{"compound": "Ti3GeC (110) surface", "space_group": "No. 63", "system": "thickness t = 12.1 Å", "method": "HSEsol", "remark": "doubtful: it includes the strain energy of another functional's geometry", "surface energy per unit area [J/m^2]": 2.85}
{"compound": "Ga6RhSr", "space_group": "No. 123", "system": "neutral Ga vacancy (V_Ga) (5-fold site), 32-atom supercell, elemental reference states", "method": "PBEsol", "formation energy E_f [eV]": 1.24}
{"compound": "Zn2AgMg5", "space_group": "No. 140", "system": "Cd on the Zn site (Cd_Zn), doped with 25% cadmium", "method": "HSE03", "average DOS within approximately ±0.4 eV of the Fermi level [states/eV per atom]": 0.302}
{"compound": "full-Heusler AlAu2Sc (110) surface", "system": "thickness t = 4.6 Å", "method": "PBEsol", "work function φ [eV]": 4.12}
{"compound": "ScTeI", "space_group": "No. 156", "system": "free-standing 2D crystal, N = 4 layers", "method": "HSE06+D3(BJ)", "remark": "doubtful: the run may have ended in a false, metastable or unconverged electronic or spin state", "VBM depth below vacuum [eV]": 3.38}
{"compound": "Mg6PSe5", "space_group": "No. 8", "system": "close dopant pair", "method": "PET-OMat-S (machine-learned potential)", "pairwise interaction energy ΔE_int (positive = repulsive) [eV]": -0.542}
{"compound": "MgMn2Rh3", "space_group": "P4/mmm", "system": "Cd substituting for Mg, 1 in 4", "method": "PBEsol", "substitution energy E_sub [eV]": 0.62}
{"compound": "Ti6CN2O3", "space_group": "No. 2", "system": "neutral N vacancy (V_N), cell size N_atoms = 36", "method": "PBEsol", "remark": "doubtful: it relaxed to a cell whose proportions differ from the given one's by over 8%", "average DOS within approximately ±0.4 eV of the Fermi level [states/eV per atom]": 0.476}
{"compound": "In4NiCa (110) surface", "space_group": "No. 63", "system": "thickness t = 4.2 Å", "method": "r2SCAN+rVV10", "work function φ [eV]": 3.97}
{"compound": "magnesium ditelluride (MgTe2)", "space_group": "No. 58", "system": "(010) facet, thickness t = 10.6 Å", "method": "PBEsol", "VBM depth below vacuum [eV]": 4.72}
{"compound": "Co2FeAl", "space_group": "Fm-3m", "experiment": "CoFe0.5Al0.5 (Pm-3m): ordered moment 2.68 μB (film, 10 nm, for Fe, 300 K, XMCD sum rules)", "method": "MS-PBEl", "average DOS within approximately ±0.4 eV of the Fermi level [states/eV per atom]": 0.267, "spin polarization near the Fermi level [%]": 54.65, "maximum local spin moment [μB]": 2.799}
{"compound": "AlAg2Ba", "space_group": "No. 194", "method": "PBEsol", "remark": "without LO-TO splitting", "highest phonon wavenumber at q = 0 (without LO–TO splitting) [1/cm]": 261}
{"compound": "Ca4PdIn", "space_group": "C2/c", "method": "r²SCAN", "shortest nearest-neighbor distance [angstrom]": 2.991}
{"compound": "WC-type ruthenium monoboride", "system": "Co on the Ru site (Co_Ru), on 1 of 18 sublattice sites", "method": "MACE-MPA-0 (machine-learned potential)", "substitution energy E_sub [eV]": 0.55}
{"compound": "W2VSi6", "space_group": "No. 21", "method": "PBEsol", "Debye characteristic temperature from elastic data [K]": 625.8}
{"compound": "Al2La6NO", "space_group": "No. 225", "system": "Pb on the Al site (Pb_Al), on 1 of 8 sublattice sites", "method": "BEEF-vdW", "average DOS within approximately ±0.4 eV of the Fermi level [states/eV per atom]": 0.646}